| crystal | symmetry | system | theory | remark | V/N [A^3/atom] | measured |
|---|---|---|---|---|---|---|
| Pb3CdSSe3 | #99 | - | DFT (PBEsol) | - | 26.2 | - |
| MgMnRh2 | #166 | - | DFT (PBEsol) | - | 13.8 | - |
| MnRh | #221 | - | MACE-MPA-0 (machine-learned potential) | - | 14.2 | volume = 14.20 Å³/atom (diffraction) |
| LiSmPd2P2 | #164 | - | DFT (PBEsol) | - | 16.0 | - |
| CoCrRhSe4 | #8 | spins parallel | DFT (LDA) | - | 16.4 | - |
| Pd6AuCu | P4/mmm | +1.2% uniaxial strain along [001] | DFT (r2SCAN) | - | 14.9 | - |
| full-Heusler Co2FeAl | - | +1.6% biaxial strain in the (110) plane | PET-OMat-S (machine-learned potential) | - | 11.8 | - |
| Pt2Fe5Pd | #44 | - | DFT (PBEsol) | - | 13.0 | - |
| Ti2MoGe6 | C222 | -1% biaxial strain in the (001) plane | DFT (r2SCAN) | - | 15.2 | - |
| CsIBr6 | #12 | - | hybrid DFT (HSE06) | doubtful: it relaxed to a cell whose proportions differ from the given one's by over 8% | 44.7 | - |
| Pb2Cd2SnSe5 | #166 | R-3m order with 0% unlike pairs | DFT (r2SCAN) | - | 26.4 | - |
| Ta3N5 | Cmcm | -3% uniaxial strain along [001] | PET-OMat-S (machine-learned potential) | - | 12.8 | unstrained Ta3N5 (Cmcm): volume = 12.82 Å³/atom (diffraction) |
| Nb2O5 | #12 | - | DFT (PBEsol) | - | 17.5 | Nb2O5 (C2/c): volume = 11.91 Å³/atom (diffraction) |
| MoIr3 | #194 | +1.5% uniaxial strain along [1-100] | hybrid DFT (HSE06) | - | 14.3 | unstrained MoIr3 (P63/mmc): volume = 14.29 Å³/atom (diffraction) |
| CoRuSb2 | #11 | - | DFT (PBEsol) | - | 17.2 | - |
| C10H6S2 | #2 | at 0.5 GPa | HSE06+D3 | - | 11.1 | C10H6S2 (P-1) at ambient pressure: volume = 11.80 Å³/atom (298 K, diffraction) |
| ScNi4Zn | #216 | -0.75% biaxial strain in the (001) plane | MACE-MPA-0 (machine-learned potential) | - | 12.9 | - |
| In3Ga2NAs4 | #8 | - | PBEsol+D3 | - | 23.0 | - |
| Sr2RuPt3Si4 | P-4m2 | - | WC | - | 17.9 | - |
| Mn5Al2C3 | R-3m | - | DFT (PBEsol) | - | 10.1 | - |
| SnGeSSe3 | #156 | - | HSE06+D3 | - | 24.0 | - |
| Ru2CoPt4Cu | P4/mmm | -1% biaxial strain in the (001) plane | DFT (PBEsol) | - | 13.6 | - |
| CaMg2S3 | #15 | - | DFT (r2SCAN) | - | 19.5 | - |
| ScPS4 | #2 | -0.75% biaxial strain in the (001) plane | PET-OMAD-S+D3(BJ) (machine-learned potential) | - | 19.6 | - |
| ZrTiIr4Cu2 | P4/mmm | -2% biaxial strain in the (100) plane | DFT (r2SCAN) | - | 14.2 | - |
| Y2Cd3Si2 | C2/m | - | DFT (PBEsol) | - | 20.7 | - |
| Ni5Cu3In4 | P3m1 | at 8 GPa | DFT (PBEsol) | - | 13.1 | - |
| Y2CoWO6 | #148 | spins alternating (10-11) planes | DFT (PBEsol) | doubtful: the cells may differ in a second way, such as a distortion that only some of them made, so their differences needn't come from the stated change | 11.5 | - |
| Rb4Al5In | Imm2 | +2% biaxial strain in the (001) plane | MACE-MPA-0 (machine-learned potential) | - | 34.4 | - |
| rock-salt LuBi | - | -1% uniaxial strain along [001] | rev-vdW-DF2 | - | 29.7 | - |
| CsKMoBr6 | F-43m | - | PET-OMat-S (machine-learned potential) | - | 35.7 | - |
| monoclinic benzene (C6H6) | - | at 1.5 GPa | rVV10 | - | 8.3 | C6H6 (P21/c) at ambient pressure: volume = 8.37 Å³/atom (120 K, diffraction) |